First-principles data

ScGa$_3$InN$_5$ (scandium gallium indium nitride) (No. 44)
functional: SevenNet-0 (machine-learned potential)
formation enthalpy: -0.36 eV per atom

Be$_2$HgSSe$_2$ (No. 36)
functional: r2SCAN
calculated minimum direct band gap: 2.289 eV

Ba2GaNbO6 (Fm-3m), +3% biaxial strain in the (111) plane
functional: PBEsol
strain energy per atom: 23.93 meV atom⁻¹
average in-plane normal stress (+ tensile, − compressive): 9.440 GPa

BaNi$_3$Ag$_2$ intermetallic (No. 191)
functional: PBEsol
bulk elastic modulus: 101 GPa

Be$_3$MgSeTe$_3$ (No. 160)
functional: r2SCAN+rVV10+SOC
volume per atom: 23.5 A^3/atom

Gd$_3$ScO (gadolinium scandium oxide) (No. 221), biaxially strained by +2.4% in the (001) plane
functional: MACE-MPA-0 (machine-learned potential)
remark: not the ground state
lowest zone-centre optic mode frequency (negative when imaginary): 81.39 cm^-1

BAl$_3$P$_2$Sb$_2$ (No. 8)
functional: HSE06
volume per atom: 21.9 A^3/atom

Cu$_2$Sc$_2$STe$_3$ (No. 5)
functional: r2SCAN
average distance from the Sc site to its 4 nearest neighbors: 2.801 Å

Sc$_2$YGaN$_4$ (scandium yttrium gallium nitride) (No. 160)
functional: PBEsol
formation enthalpy: -1.47 eV per atom

Pd9AlIn2 (Immm), +2.4% biaxial strain in the (001) plane
functional: r2SCAN
lowest zone-centre optic mode frequency (negative when imaginary): 54.57 cm^-1

wurtzite ZnTe (No. 186), biaxially strained by +2% in the (11-20) plane
functional: HSE06
length of lattice vector a: 4.387 Å
unit cell dimension c: 7.274 Å
density: 5.375 g/cm3
avg. NN distance r$_{NN}$: 2.674 Å
shortest bond length from Zn to its first coordination sphere: 2.674 Å
longest center-to-vertex distance in the Zn coordination polyhedron: 2.704 Å
measured: unstrained ZnTe (P63mc): a = 4.27, c = 6.99 Å (diffraction); unstrained ZnTe (zincblende, F-43m): density 5.7 g/cm³

Mg$_2$Ta$_2$O$_7$ (magnesium tantalum oxide) (No. 12)
functional: r2SCAN
formation enthalpy: -3.03 eV per atom

BaRu$_2$AsP (No. 107)
functional: r2SCAN
formation enthalpy: -0.95 eV per atom

ordered Ti$_{0.25}$Zr$_{0.75}$ (No. 221)
functional: r2SCAN
volume per atom: 21.8 A^3/atom

Pb3MgGeTe5 (R3m)
functional: r2SCAN
volume per atom: 31.5 A^3/atom

MgIrGa intermetallic (No. 107)
functional: r2SCAN
remark: without LO-TO splitting
top zone-centre optical mode: 323 cm^-1

Zn$_2$TiPbO$_6$ (zinc titanium lead oxide) (No. 146)
functional: SevenNet-l3i5+D3(BJ) (machine-learned potential)
bulk elastic modulus: 163 GPa

Na$_2$AlI$_3$ (sodium aluminum iodide) (No. 71)
functional: AM05
volume per atom: 34.7 A^3/atom

ordered Ta$_{0.5}$Nb$_{0.5}$B$_2$ (No. 47), m/n superlattice, m = 1, n = 1
functional: sX-LDA
calculated band gap: 0.00 eV

Hf2TaRu (P4/mmm)
functional: PBEsol
(ρλ)_avg over directions: 8.213 10⁻¹⁶ Ω m²
bulk resistivity × MFP, basal plane: 6.558 10⁻¹⁶ Ω m²
c-axis resistivity–mean free path product: 16.58 10⁻¹⁶ Ω m²
ν$_{VRH}$: 0.300
longitudinal sound velocity v$_l$ (polycrystalline): 4.367 km s⁻¹
transverse sound velocity v$_t$ of the polycrystalline aggregate: 2.335 km s⁻¹

SmGaSe2 (Pm)
functional: mBEEF
remark: doubtful: it includes the strain energy of another functional's geometry
formation enthalpy: -1.22 eV per atom

Zr3InB (Pm-3m)
functional: PBEsol
remark: doubtful: two programs disagree under PBEsol
electron-phonon coupling constant λ: 0.661

zinc-blende GaSb
functional: PET-OMAD-S (machine-learned potential)
bulk elastic modulus: 48 GPa
measured: bulk modulus 57 GPa

TaCu (P4/nmm)
functional: PBEsol
lowest zone-centre optic mode frequency (negative when imaginary): 107.3 cm^-1

Sr3AsSb (Pmmn)
functional: rev-vdW-DF2
calculated band gap: 0.94 eV

Pb5S4Te (P3m1)
functional: LDA
remark: doubtful: it includes the strain energy of another functional's geometry
formation enthalpy: -0.34 eV per atom

Hf$_2$NbAu intermetallic (No. 123)
functional: HSE06
volume per atom: 19.7 A^3/atom

TiMo$_5$ intermetallic (No. 10)
functional: PBEsol
volume per atom: 15.3 A^3/atom

HfZrSn$_2$S$_8$ (hafnium zirconium tin sulfide) (No. 119)
functional: LDA
volume per atom: 22.8 A^3/atom

fergusonite LaNbO$_4$ (No. 15)
functional: optPBE-vdW
remark: doubtful
calculated band gap: 4.12 eV
measured: band gap 4.35 eV (monoclinic fergusonite, powder, UV-vis diffuse reflectance)

ZnSiN2 (I-42d), +3% biaxial strain in the (110) plane
functional: HSE06
lowest zone-centre optic mode frequency (negative when imaginary): 171.8 cm^-1

FeRh3Al2 (P4/mmm), -3% uniaxial strain along [100]
functional: optPBE-vdW
net magnetic moment μ: 0.66 Bohr magnetons per atom